ScHf7Os8 (Pm-3m) was studied in DFT-r2SCAN, where its average volume per atom equals 17.0 Å^3/atom.

Mo₂In₈Ga (P4/mmm) was studied in DFT-r2SCAN, where its average volume per atom equals 24.3 Å^3/atom.

rubidium tantalate (R3m) was studied in DFT-r2SCAN, where its average volume per atom equals 13.3 Å^3/atom. In the lab, RbTaO3 (C2/m) shows a volume of 16.53 Å³/atom (diffraction).

Within DFT-r2SCAN, NaCoGeO₄ (P2₁/m) is found to have an average volume per atom of 11.1 Å^3/atom.

Within DFT-r2SCAN, CsK₂Fe₈Te₈ (Immm) is found to have an average volume per atom of 28.9 Å^3/atom.

NaTl₃Cl₄ (R3m) was studied in r2SCAN+rVV10, where its average volume per atom equals 29.5 Å^3/atom.

Within DFT-r2SCAN, Ti₆Sn₇O₂₆ (C2/c) is found to have an average volume per atom of 11.3 Å^3/atom.

Within DFT-r2SCAN, Ni₁₂Al₇ (R3̄) is found to have an average volume per atom of 11.4 Å^3/atom.

SrHgO₂ (R3̄m) was studied in r2SCAN+rVV10, where its average volume per atom equals 19.9 Å^3/atom. As measured, SrHgO2 (P3221) has a volume of 20.14 Å³/atom (diffraction).

Within DFT-r2SCAN, K₆O (I4/mmm) is found to have an average volume per atom of 54.3 Å^3/atom.

CaTi4(PO4)6 (R-3) was studied in DFT-r2SCAN, where its average volume per atom equals 12.8 Å^3/atom.

Within DFT-r2SCAN, MgBe₇O₈ (P3m1) is found to have an average volume per atom of 7.3 Å^3/atom.